Calculated properties

Calculations on arsenic (space group R-3m) with PBE yield an atomic volume of 20.4 Å^3/atom. Experimentally, As (Cmce) has a volume of 22.13 Å³/atom (diffraction).